Computed values

formula; symmetry; functional; average volume per atom [Å³/atom]; experiment
PbFCl-type SrFBr; -; PET-OMat-S (machine-learned potential); 22.7; -
InGaO3; R32; SevenNet-0 (machine-learned potential); 11.6; InGaO3 (P63/mmc): volume = 11.42 Å³/atom (diffraction)
α-quartz germanium dioxide; P3121; PBE+U; 13.9; volume = 13.53 Å³/atom (diffraction)
hafnium oxide; Pbca; DFT (PBEsol); 11.5; volume = 11.04 Å³/atom (diffraction)
Hf2ZrS6; C2/m; PET-OMat-S+D3(BJ) (machine-learned potential); 21.6; -
YPb2VO6; Amm2; PET-OMat-S (machine-learned potential); 16.2; -
Cu4I3Cl; P-43m; GFN1-xTB (tight binding); 27.4; -
BaScAlB2O7; R3; DFT (PBE); 16.5; -
Tm2CdS4; Fd-3m; MACE-MPA-0 (machine-learned potential); 25.1; -
L10 NiFe; -; DFT (PBEsol); 10.8; volume = 11.49 Å³/atom (diffraction)
TaNb3P4; C2; PET-OMAD-S (machine-learned potential); 15.5; -
Ga4AsP3; P-43m; PBE+D3; 21.5; -
NbVC; P3m1; DFT (PBEsol); 12.3; -
spinel cadmium indate; Fd-3m; DFT-LDA; 13.7; volume = 13.75 Å³/atom (diffraction)
cubic strontium titanate; -; DFT (PBEsol); 11.8; volume = 11.85 Å³/atom (diffraction)
FeNiB2; Amm2; DFT (PBEsol); 7.8; -
NiAsSe; P213; DFT (PBE); 16.9; volume = 16.66 Å³/atom (diffraction)
InGaSc2O6; R3; DFT (PBE); 11.8; -
Cs2PbSnBrCl5; I4mm; PET-MAD-S 1.6 (machine-learned potential); 36.3; -
Cd2STe; P3m1; DFT (PBEsol); 29.2; -
In12P6BiSb4As; Cm; DFT (PBEsol); 29.5; -
hexagonal diamond Si; P63/mmc; r2SCAN meta-GGA; 20.1; Si (Fd-3m): volume = 20.02 Å³/atom (diffraction)
hexagonal lanthanum oxysulfide; P-3m1; DFT (PBEsol); 19.3; volume = 19.70 Å³/atom (diffraction)
InGa3Al2P6; P1; GFN1-xTB (tight binding); 22.5; -
NiAl3; R-3m; EAM (force field); 14.2; -
Mg2Hg3ZnTe6; Cm; DFT-LDA; 32.0; -
InGaAsSb; Pmn21; optB88-vdW; 30.1; -
MgScGaO4; R3m; DFT (PBE); 11.6; -
tetragonal perovskite SRO; I4/mcm; MACE-MPA-0 (machine-learned potential); 12.5; SrRuO3 (Pnma): volume = 12.08 Å³/atom (diffraction)
LuNaSSe; I41md; DFT (PBE); 23.1; -
1T-hafnium diselenide; P-3m1; SevenNet-l3i5+D3(BJ) (machine-learned potential); 24.5; -
MgZnSe2; P3m1; DFT (PBEsol); 24.3; -